{"compound": "trigonal AsGaIn2Sb2", "space_group": "P3m1", "method": "MACE-MPA-0 (machine-learned potential)", "minimum optical phonon frequency ω_min at the Γ point (imaginary modes negative) [cm^-1]": 37.61}
{"compound": "tetragonal AgAlN4Si2", "space_group": "I-4", "method": "HSE06@PBE", "calculated band gap [eV]": 3.04}
{"compound": "orthorhombic HfSi4Zr", "space_group": "F222", "method": "PBEsol", "calculated band gap [eV]": 0.00}
{"compound": "LiBaF3", "space_group": "Pm-3m", "system": "+3% shear strain between [110] and [001]", "method": "PBEsol", "average nearest-neighbour interatomic distance [Å]": 2.135, "minimum first-shell distance around F [Å]": 1.978, "longest F bond length in the first coordination shell [Å]": 1.978}
{"compound": "orthorhombic N2NbTa", "space_group": "Imm2", "method": "PBEsol", "average electron effective mass [m₀]": 0.46}
{"compound": "wurtzite AlAs", "experimental value": "AlAs (F-43m): volume = 22.67 Å³/atom (diffraction)", "method": "PET-OMat-S (machine-learned potential)", "mean atomic volume [Å³/atom]": 23.6}
{"compound": "rhombohedral CsSr4", "space_group": "R-3m", "method": "rev-vdW-DF2", "bulk modulus K [GPa]": 9}
{"compound": "cubic LiO8Ti4Tl", "space_group": "F-43m", "method": "r2SCAN", "DOS within ~0.4 eV of EF [states/eV per atom]": 0.327, "spin polarisation near the Fermi level [%]": 53.38, "largest local spin magnetic moment μ_spin [μB]": 0.437}
{"compound": "rhombohedral Cu3LiO2", "space_group": "R-3m", "method": "PBEsol", "remark": "doubtful", "εs": 15.8}
{"compound": "Cu2InGaO4", "space_group": "P-3m1", "system": "-1% uniaxial strain along [0001]", "method": "PBEsol", "calculated band gap [eV]": 0.52}
{"compound": "hexagonal CoPd", "space_group": "P-6m2", "method": "PBE", "E_form [eV atom⁻¹]": 0.09}
{"compound": "hexagonal GaSSeTl", "space_group": "P-6m2", "system": "-2% uniaxial strain along [1-100]", "method": "PBE+D3(BJ)", "unit-cell parameter a [Å]": 3.835, "unit-cell edge length c [Å]": 15.96, "volumetric mass density [g/cm3]": 6.212, "average nearest-neighbour interatomic distance [Å]": 2.527, "minimum first-shell distance around Se [Å]": 2.490, "longest Se bond length in the first coordination shell [Å]": 2.506}
{"compound": "trigonal Cd2S3Zn", "space_group": "P3m1", "method": "LDA", "mean atomic volume [Å³/atom]": 21.9}
{"compound": "monoclinic CGe2Si2Sn", "space_group": "Cm", "system": "+1.2% biaxial strain in the (001) plane", "method": "PBE", "energy relative to the unstrained structure [meV per atom]": 2.530, "direction-averaged in-plane stress σip (positive for tension) [GPa]": 1.776}
{"compound": "alpha-Ga2O3", "system": "-3% biaxial strain in the (0001) plane", "method": "PBEsol", "strain perpendicular to the (0001) plane [%]": 2.417}
{"compound": "trigonal HfSSe", "space_group": "P3m1", "method": "rev-vdW-DF2", "Hill shear modulus [GPa]": 25.44, "Young's modulus (Voigt–Reuss–Hill average) [GPa]": 61.86, "stiffness matrix element C11 [GPa]": 130.7, "stiffness matrix element C12 [GPa]": 25.73, "stiffness matrix element C13 [GPa]": 8.65}
{"compound": "rhombohedral Al2BiO6Sc", "space_group": "R3", "system": "-1.6% uniaxial strain along [0001]", "method": "PBE", "εs": 29.6}
{"compound": "tetragonal AlSe2Tl", "space_group": "I4/mcm", "system": "on the lattice of TlGaSe2", "method": "HSE06", "calculated lowest direct bandgap [eV]": 0.815}
{"compound": "wurtzite AlN", "space_group": "P63mc", "system": "+2.4% biaxial strain in the (0001) plane", "experimental value": "unstrained AlN (P63mc): volume = 10.43 Å³/atom (diffraction)", "method": "PBE+D4", "mean atomic volume [Å³/atom]": 10.7}
{"compound": "monoclinic Ge3IrPd3Pt2", "space_group": "Pm", "system": "+3% biaxial strain in the (010) plane", "method": "r2SCAN", "mean atomic volume [Å³/atom]": 15.5}
{"compound": "trigonal AlGa2In3N6", "space_group": "P31m", "method": "PBEsol", "remark": "without LO-TO splitting", "highest-frequency Γ mode without LO–TO splitting [cm^-1]": 692}
{"compound": "layered α-AlLiO2", "method": "PBEsol+D3(BJ)", "remark": "without LO-TO splitting", "highest-frequency Γ mode without LO–TO splitting [cm^-1]": 730}
{"compound": "rhombohedral Ag4S3", "space_group": "R-3m", "system": "on the lattice of Ag4Se3", "method": "r2SCAN", "DOS within ~0.2 eV of EF [states/eV per atom]": 0.728}
{"compound": "cubic Fe5Mo3", "space_group": "Im-3m", "system": "+3.6% biaxial strain in the (111) plane, other dimensions held", "method": "PBE", "net magnetic moment μ [μ_B/atom]": 1.28}
{"compound": "monoclinic AlGa3O6", "space_group": "Cm", "system": "+1% uniaxial strain along [010]", "method": "PBEsol", "longest Al bond length in the first coordination shell [Å]": 2.034, "mean ε_trans [%]": -0.253}
{"compound": "hexagonal As4IKO6", "space_group": "P6/mmm", "method": "PBEsol", "remark": "without LO-TO splitting", "highest-frequency Γ mode without LO–TO splitting [cm^-1]": 760}
{"compound": "tetragonal OV", "space_group": "I4/mmm", "system": "+5.4% shear strain between [110] and [001]", "method": "MACE-MPA-0 (machine-learned potential)", "energy relative to the unstrained structure [meV per atom]": 5.543, "shear stress τ [GPa]": 3.184}
{"compound": "rhombohedral F6LiRh", "space_group": "R-3", "method": "RPBE", "net magnetic moment μ [μ_B/atom]": 0.25}
{"compound": "LiMn4O8", "space_group": "R-3m", "system": "+2% uniaxial strain along [0001]", "method": "PBEsol", "unit-cell parameter a [Å]": 5.633, "unit-cell edge length c [Å]": 15.33, "volumetric mass density [g/cm3]": 4.194, "average nearest-neighbour interatomic distance [Å]": 1.925, "minimum first-shell distance around O [Å]": 1.892, "longest O bond length in the first coordination shell [Å]": 1.926}
{"compound": "trigonal HgS4Zn3", "space_group": "P3m1", "method": "HSE06@PBE", "calculated band gap [eV]": 1.75}
{"compound": "tetragonal AlAs2Sc", "space_group": "I4_1/amd", "method": "PBE", "DOS within ~0.2 eV of EF [states/eV per atom]": 0.193, "relative energy E_rel (reference: P4/mmm structure) [meV per atom]": 19.25}
{"compound": "hexagonal Ge3N8Si3", "space_group": "P-6", "system": "-2% biaxial strain in the (0001) plane", "method": "PBEsol", "mean atomic volume [Å³/atom]": 11.0}